CaMg2Bi2 in P-3m1 by PET-MAD-S 1.6 (machine-learned potential) → mean lattice thermal conductivity at 300 K 3.844 W/(m K), lattice thermal conductivity across the c axis at 300 K 3.838 W/(m K), lattice thermal conductivity along the c axis at 300 K 3.856 W/(m K), mean lattice thermal conductivity at 300 K with a single isotope of each element 3.869 W/(m K); vs experiment: thermal conductivity = 2.9 W/(m K) (polycrystal, 302 K, less the electrons' part), thermal conductivity = 2.91 W/(m K) (polycrystal, 295 K, less the electrons' part, measured total less Wiedemann-Franz electronic part)
ordered Sc0.5Al0.5N in P-4m2 by PET-OMat-S (machine-learned potential) → mean lattice thermal conductivity at 300 K 87.51 W/(m K), lattice thermal conductivity across the c axis at 300 K 99.39 W/(m K), lattice thermal conductivity along the c axis at 300 K 63.75 W/(m K), mean lattice thermal conductivity at 300 K with a single isotope of each element 87.58 W/(m K)